First-principles data

| Formula | Space group | Case | experiment | Functional | Remark | Highest optical phonon frequency at Γ [cm-1] |
|---|---|---|---|---|---|---|
| zinc-blende InAs | F-43m | +1.5% biaxial strain in the (110) plane | unstrained InAs (zincblende, F-43m): highest zone-centre phonon = 217.4 cm⁻¹ (300 K, polarized micro-Raman) | SevenNet-l3i5 (machine-learned potential) | without LO-TO splitting | 196 |
| SnSe2 | - | sheet, on the lattice of ZrSe2 | - | optB88-vdW | without LO-TO splitting | 257 |
| PbSnTe2 | P4/mmm | +1.5% uniaxial strain along [100] | unstrained Pb0.5Sn0.5Te (alloy, cubic rocksalt, Fm-3m): highest zone-centre phonon = 29.04 cm⁻¹ (5 K, inelastic neutron scattering) | PBEsol | without LO-TO splitting | 87 |
| AlRuTi2 | P4/mmm | - | - | MACE-MPA-0 (machine-learned potential) | without LO-TO splitting | 341 |